First-principles data

Task: estimate the r²SCAN result for SnGeSi4N8 (space group Pm) (-0.5% uniaxial strain along [100]).
Answer: longest Sn bond length in the first coordination shell 2.018 angstrom

Q: What does CAM-B3LYP give for Te2O2SeS (space group Pm) (+1% equibiaxial strain in (001))?
A: The calculated band-gap energy is 4.84 eV.

Q: What does GGA-PBEsol give for CsInI3 (space group R-3)?
A: The formation energy is -1.13 eV/atom.

Q: What does GGA-PBEsol give for hexagonal SrNiO3 (space group P6_3/mmc) (+1.6% equibiaxial strain in (11-20))?
A: The strain energy per atom is 4.265 meV atom⁻¹ and the average in-plane normal stress (+ tensile, − compressive) is 3.558 GPa.

Q: What does MACE-MPA-0 (machine-learned potential) give for Sr2NiPd (space group P6_3/mmc)?
A: The formation energy is -0.31 eV/atom.

Task: estimate the vdW-DF3-opt1 result for CdCN2 (space group R-3m) ((0001)-plane biaxial strain: -2.4%, cell clamped out of plane).
Answer: electron effective mass 0.71 m_e

Task: estimate the GGA-PBEsol result for Mn3Pt2Fe3 (space group R-3m) (pressurized to 3 GPa) (remark: not the ground state).
Answer: V/N 12.4 A^3/atom

Task: estimate the HSE06+D3 result for CFN (space group I4mm) (pressurized to 4 GPa).
Answer: V/N 13.2 A^3/atom

Task: estimate the LAK result for Pt2Si3 (space group P6_3/mmc) (+2% equibiaxial strain in (10-10)).
Answer: electronic DOS in a window of about ±0.2 eV centered on the Fermi energy 0.258 states/eV per atom

Task: estimate the GGA-PBEsol result for TiMoFe (space group Imma) (fixed ScMoFe cell).
Answer: electronic DOS in a window of about ±0.2 eV centered on the Fermi energy 1.274 states/eV per atom, electron spin polarization in an energy window around EF -1.83 % and largest local magnetic moment (spin contribution) 0.857 μ_B

Task: estimate the HSE result for CdAl4As2P2S (space group Pm) (-1.5% equibiaxial strain in (001)).
Answer: calculated Eg^dir 2.240 eV, strain energy per atom 5.434 meV atom⁻¹ and average in-plane normal stress (+ tensile, − compressive) -2.595 GPa

Task: estimate the r²SCAN result for AlB2-type TaB2 (space group P6/mmm) (-1.5% uniaxial strain along [0001], other dimensions held).
Answer: mean nearest-neighbor separation 1.997 angstrom, shortest Ta nearest-neighbour distance 2.418 angstrom and longest Ta bond length in the first coordination shell 2.418 angstrom

Task: estimate the HSE06+D3 result for C2F6Hg2O6S2 (space group P-1) (at 1.5 GPa) (remark: doubtful).
Answer: electron effective mass 5.81 m_e

Task: estimate the r²SCAN result for GdCr2Ge2 (space group I4/mmm).
Answer: electronic DOS in a window of about ±0.2 eV centered on the Fermi energy 0.384 states/eV per atom, electron spin polarization in an energy window around EF -17.10 % and largest local magnetic moment (spin contribution) 6.835 μ_B

Task: estimate the r²SCAN result for Co2PtNi2Al5 (space group I4mm).
Answer: V/N 12.2 A^3/atom

Q: What does GGA-PBEsol give for In6S7 (space group P21/m) (-0.75% biaxial strain in the (010) plane)?
A: The V/N is 22.3 A^3/atom.
Experiment gives unstrained In6S7 (P21/m) a volume of 22.86 Å³/atom (diffraction).

Task: estimate the GGA-PBEsol result for Cd3HgTe4 (space group Pmm2).
Answer: V/N 34.0 A^3/atom

Q: What does SevenNet-0 (machine-learned potential) give for ordered Zr0.5Ti0.5N (space group P2/m)?
A: The V/N is 11.1 A^3/atom.

Task: estimate the HSE result for CoNi2Cu3Al6 (space group Pm) (+1.5% equibiaxial strain in (001)).
Answer: electronic DOS in a window of about ±0.4 eV centered on the Fermi energy 0.197 states/eV per atom, electron spin polarization in an energy window around EF -6.68 % and largest local magnetic moment (spin contribution) 1.338 μ_B

Task: estimate the rVV10 result for ordered WSe1.2Te0.8 (space group P-3m1).
Answer: V/N 23.5 A^3/atom

Task: estimate the HSE result for Ag2Sb2MnSe6 (space group C2) (ordering with C2 symmetry, 67% of pairs unlike).
Answer: calculated band-gap energy 0.00 eV

Task: estimate the GGA-PBEsol result for Ga2TeSe2 (space group P1).
Answer: formation energy -0.45 eV/atom

Task: estimate the MACE-MPA-0+D3(BJ) (machine-learned potential) result for cubic double perovskite Ba2ScTaO6.
Answer: V/N 14.1 A^3/atom

Q: What does GGA-PBEsol give for Ba2Sc2O5 (space group P4/mmm) (pressurized to 3 GPa)?
A: The electron effective mass is 0.69 m_e.

Q: What does PBE0-1/3 give for Mg2AgH5 (space group Cmcm) (remark: without LO-TO splitting)?
A: The highest-frequency Γ mode without LO–TO splitting is 1740 cm^-1.

Q: What does r²SCAN give for CeAgCd2 (space group P42/mmc)?
A: The net magnetization is 0.36 Bohr magnetons per atom.

Q: What does LDA give for ordered Zr0.5Ti0.5Se2 (space group C2/m)?
A: The V/N is 22.7 A^3/atom.
Measurements on Zr0.5Ti0.5Se2 (P2/m) find a volume of 23.13 Å³/atom (diffraction).

Q: What does r²SCAN give for ZrCuSi (space group P63/mmc)?
A: The formation energy is -0.68 eV/atom.

Q: What does r²SCAN give for Sr2ZrPt3Sb4 (space group P-4m2) (-1.2% equibiaxial strain in (001))?
A: The lattice parameter a is 4.559 angstrom, the lattice parameter c is 11.61 angstrom, the mass per unit volume is 9.211 g/cm3, the mean nearest-neighbor separation is 2.873 angstrom, the shortest Pt nearest-neighbour distance is 2.678 angstrom and the longest Pt bond length in the first coordination shell is 2.831 angstrom.

Task: estimate the HSE result for Ti4CoCu3 (space group I4mm) (+0.8% equibiaxial strain in (001)).
Answer: V/N 14.0 A^3/atom

Task: estimate the r²SCAN result for CsCl-type CoSi (-1.5% equibiaxial strain in (001)) (remark: doubtful).
Answer: strain energy per atom 5.215 meV atom⁻¹ and average in-plane normal stress (+ tensile, − compressive) -3.803 GPa

Task: estimate the HLE17 result for MgHgZnS3 (space group Imm2).
Answer: harmonic mean of the directional hole effective masses 0.622 m_e